Computed values

According to PBE+D4, a 2D slab of BiSb3Se2Te4 (space group #8) (1 layer thick) has a calculated energy band gap of 0.7 eV.
According to HSE06@PBE, a 2D slab of BiSb3S3Te3 (remark: doubtful) has an ionization energy of 5.6 eV.
According to GGA-PBEsol, a (11-20)-oriented surface of TiAs (space group #194) (9.0 Å slab) has a work function Φ of 4.3 eV.
According to PET-OMat-S (machine-learned potential), Cs2SnICl5 (space group #107) has a VRH shear modulus G of 4.28 GPa, an E_VRH of 10.90 GPa, a max. Γ phonon freq. (computed cell) of 277.0 1/cm, a VRH Poisson's ratio of 0.274, a longitudinal sound velocity vl (polycrystalline) of 2.011 km s⁻¹ and a S-wave velocity of the polycrystalline material of 1.122 km s⁻¹.
According to HSEsol, a sheet of Bi2Sb2SeSTe4 has a calculated energy band gap of 1.1 eV.
According to HSE06, Cl substituting for Se in MnSe (space group #12) (biaxial ε∥ = +2% on (11-20), doping level 1/18) (remark: doubtful) has a net magnetic moment of the simulation cell (spin only) of 0.500 μ_B and a maximum site-projected spin moment of 4.436 μ_B.
At the GGA-PBEsol level, Y substituting for Hf (site 1 of 2) in Hf3ZrO8 (space group #38) (1-in-6 replacement) (remark: doubtful: it includes the strain energy of another functional's geometry) shows a substitution energy of 2.4 eV.
According to HSE06, a 2D slab of rhombohedral Bi2Se3 (space group #166) (1 layer thick) has a calculated minimum direct energy gap of 1.806 eV. In experiments on Bi2Se3 (tetradymite-type layered, R-3m), the optical gap is 0.82 eV (few layers, film, 2 layers, optical absorption).
According to PBE+D3(BJ), a 2D slab of α-PtO2 (space group #164) (4 ML) has an electron affinity χ of 5.5 eV.
At the GGA-PBEsol level, a neutral O interstitial in Si11C (space group Cm) (36-atom cell) shows a density of states N(E) averaged over approximately EF ± 0.4 eV of 0.099 states/eV per atom.
At the MACE-MPA-0 (machine-learned potential) level, MgSn2Br6 (space group #162) shows a formation enthalpy of -1.1 eV/atom.
According to vdW-DF-cx, InGaAsSb (space group #156) has a calculated energy band gap of 0.0 eV.
According to PBE0@PBE, the (100) surface of HInO2 (space group Pmn21) (8.3 Å film) has a calculated minimum direct energy gap of 3.848 eV. As measured, HInO2 (Pmn21) has an optical gap of 3.7 eV (at an unstated temperature, by diffuse reflectance, on a powder).
At the PBEsol+D3(BJ)-ATM+SOC level, a 2D slab of 3R-WS2 (4 ML) shows an effective mass of electrons of 0.54 m_e.
According to GGA-PBE, a neutral missing Mn atom (11-fold site) in Mn3P2 (space group #12) (30-site supercell) has a density of states N(E) averaged over approximately EF ± 0.4 eV of 0.859 states/eV per atom, a spin polarization P close to the Fermi level of -11.23 %, a net magnetic moment of the simulation cell (spin only) of 24.63 μ_B and a maximum site-projected spin moment of 2.414 μ_B.
At the r²SCAN level, Cd substituting for Al (site 1 of 2) in ScIn2Al2N5 (space group #160) (x_Cd = 25%) shows a net magnetic moment of the simulation cell (spin only) of 0.909 μ_B and a maximum site-projected spin moment of 0.609 μ_B.